We ran PBEsol on a (11-20)-oriented surface of AgSnBi in R-3m (slab thickness = 4.5 Å) and found that its density of states within about 0.2 eV of the Fermi level is 0.573 states/eV per atom. When Hf2WAl2Ga in C2/m is calculated with MACE-MPA-0 (machine-learned potential), the shear modulus (Hill average) is 81.26 GPa, the Young's modulus (Hill average) is 207.7 GPa, the highest zone-centre vibration of the computed cell is 306.9 cm⁻¹, the energy of mixing from Hf2WAl3 and Hf2WGa3 in the R-3m structure is -14.26 meV/atom, the Poisson's ratio (Hill average) is 0.278 and the longitudinal speed of sound in a polycrystal is 4.960 km/s. When a neutral W vacancy in WMoGe4 in Cmmm (36-atom cell) is calculated with r2SCAN, the mean outward shift of the defect site's first shell of neighbours is -0.039 Å and the largest shift of a host atom is 0.058 Å. When CrN (orthorhombic antiferromagnetic, Pnma) is measured, the ordered moment is 2.36 μB (for Cr, neutron diffraction). When chromium nitride in I4/mmm is calculated with r2SCAN, the largest spin moment on one atom is 2.442 μB. Experimentally, PbSnO3 (Fd-3m) has a volume of 15.39 Å³/atom (diffraction). We ran SevenNet-0 (machine-learned potential) on lead metastannate in R-3 and found that its volume is 18.7 Å³/atom. We ran HSE06 on a (001)-oriented surface of ScWN3 in P2_1/m (slab thickness = 15.0 Å) and found that its calculated band gap is 2.71 eV. In experiments on Zr3Sn (Pm-3n), the volume is 22.31 Å³/atom (diffraction). When Zr3Sn in Cmcm is calculated with PBEsol, the volume is 21.5 Å³/atom. When a (001)-oriented surface of ordered Ta0.8Nb0.2 in I4/m (slab thickness = 11.5 Å) is calculated with r2SCAN, the mean distance to the nearest neighbour is 2.784 Å, the distance between the film's outermost nuclei is 9.737 Å and the shortest distance between two atoms is 2.718 Å. When a (100)-oriented surface of BaZn2Al5 in Immm (slab thickness = 8.5 Å) is calculated with r2SCAN, the mean distance to the nearest neighbour is 2.676 Å, the distance between the film's outermost nuclei is 6.896 Å and the shortest distance between two atoms is 2.527 Å. When Zn incorporated on the Mg sublattice in MgSc2Ni in P4/mmm (1-in-8 replacement) is calculated with r2SCAN+SOC, the density of states within about 0.4 eV of the Fermi level is 0.702 states/eV per atom. When a neutral Ga-on-Al antisite (site 5 of 5) in GaAl5P2As4 in P3m1 (48-atom cell) is calculated with r2SCAN, the mean outward shift of the defect site's first shell of neighbours is 0.002 Å and the largest shift of a host atom is 0.006 Å. When Ba5ZnIn2 in Pbam is calculated with SevenNet-0 (machine-learned potential), the volume is 42.4 Å³/atom. We ran HSE06 on Ag substituting for Cu in Nb4CuSi in P4/mcc (1 in 8) and found that its substitution energy is 1.25 eV. When neutral Li at an interstitial site in BaMnS2O8 in P321 (36-atom simulation cell) is calculated with HSE06 (remark: doubtful: the moment doesn't fit the electron count, so bands are partly filled on this k-mesh), the calculated widest gap near the Fermi level is 5.472 eV, the calculated gap between filled and empty levels is 0.000 eV, the net spin moment of the cell is 14.25 μB and the largest spin moment on one atom is 4.431 μB. When Ba incorporated on the Sr sublattice in Sr2PdGa10 in I4/mmm (1-in-4 replacement) is calculated with r2SCAN+SOC (remark: doubtful: it includes the strain energy of another functional's geometry), the substitution energy is -0.07 eV. We ran r2SCAN on a (001)-oriented surface of Sr2Ga3 in Cmcm (slab thickness = 10.8 Å) and found that its surface energy is 0.90 J/m2.